DFT results

Task: estimate the DFT-PBEsol result for Sr$_{2}$RuNbO$_{6}$ (P4/mmm, #123) (pressurized to 4.5 GPa) (remark: doubtful).
Answer: density of states within about 0.2 eV of the Fermi energy 0.276 states/eV per atom, spin polarization near the Fermi level -1.82 % and highest spin moment of any atom 0.410 μ_B

Task: estimate the DFT-r2SCAN result for CoNi (P6$_{3}$/mmc, #194) (lattice parameters set to CoCu values).
Answer: total magnetic moment per atom 1.25 μB per atom
As measured, unstrained CoNi (alloy, Fm-3m) has a saturation moment per atom of 1.235 μB (magnetic induction).

Q: What does DFT-PBEsol give for CdSnSe$_{2}$ (P3m1, #156) (lattice parameters set to CdZnSe$_{2}$ values)?
A: The density of states within about 0.2 eV of the Fermi energy is 0.211 states/eV per atom and the ⟨v$_{F}$⟩ is 5.186 10⁵ m/s.

Q: What does DFT-PBE give for Cr$_{3}$Ni$_{9}$Ga$_{4}$ (Pm$\bar{3}$m, #221)?
A: The total magnetic moment per atom is 0.71 μB per atom.

Q: What does DFT-r2SCAN give for Na$_{2}$V$_{3}$S$_{6}$Te (P$\bar{6}$2m, #189) (strained +1.12% in shear between [0001] and [1$\bar{1}$00])?
A: The mean nearest-neighbor separation is 2.447 angstrom, the minimum distance from Te to its nearest neighbors is 2.765 angstrom and the maximum first-shell bond length around tellurium is 2.765 angstrom.

Q: What does DFT-PBE give for ordered KTa$_{0.5}$Nb$_{0.5}$O$_{3}$ (R3m, #160) ((11$\bar{2}$0)-plane biaxial strain: -3%)?
A: The strain energy per atom is 22.78 meV atom⁻¹ and the average of the two in-plane principal stresses (tension taken as positive) is -10.14 GPa.

Task: estimate the DFT-r2SCAN result for Li$_{2}$FeO$_{3}$ (Cmc2$_{1}$, #36).
Answer: highest spin moment of any atom 3.054 μ_B

Task: estimate the MACE-MPA-0 (machine-learned potential) result for PbVS$_{3}$ (P6$_{3}$/mmc, #194).
Answer: volume per atom 20.4 A^3/atom

Task: estimate the DFT-PBE result for ZrGeSi$_{2}$O$_{8}$ (P3, #143) (remark: doubtful).
Answer: reciprocal of the direction-averaged inverse hole effective mass 2.563 m0

Task: estimate the GFN1-xTB (tight binding) result for ordered Sn$_{0.5}$Ge$_{0.5}$Si$_{2}$N$_{4}$ (Pm, #6) (-1.5% axial strain in the [001] direction).
Answer: strain energy per atom 1.502 meV atom⁻¹ and stress along the uniaxial loading direction (positive for tension) -2.719 GPa

Task: estimate the DFT-PBEsol result for TiNbCu$_{4}$ (Amm2, #38) (+1% (001) biaxial strain, out-of-plane dimension fixed).
Answer: density of states within about 0.2 eV of the Fermi energy 0.645 states/eV per atom, strain energy per atom 2.494 meV atom⁻¹ and average of the two in-plane principal stresses (tension taken as positive) 3.317 GPa

Q: What does GFN1-xTB (tight binding) give for a two-dimensional (2D) nanosheet of C (in-plane strain: +1.2%, biaxial) (remark: without LO-TO splitting)?
A: The ω$_{max}$(Γ) is 1429 cm^-1.

Q: What does PET-OMat-S (machine-learned potential) give for ordered RbGeCl$_{1.5}$I$_{1.5}$ (Pmmm, #47) (remark: without LO-TO splitting)?
A: The ω$_{max}$(Γ) is 145 cm^-1.

Q: What does DFT-r2SCAN give for ordered Mg$_{0.75}$Zn$_{0.25}$Se (P$\bar{4}$3m, #215)?
A: The formation energy is -1.30 eV/atom.

Q: What does DFT-PBE give for ordered Sn$_{0.5}$Ge$_{0.5}$O$_{2}$ (Cmmm, #65) (+0.75% axial strain in the [010] direction)?
A: The min. optical phonon freq. at Γ (imag. as negative) is 121.5 cm^-1.

Task: estimate the PBE0 result for gamma-Si$_{3}$N$_{4}$.
Answer: calculated band gap 5.51 eV
Experiment gives it a band gap of 4.8 eV (c (cubic)).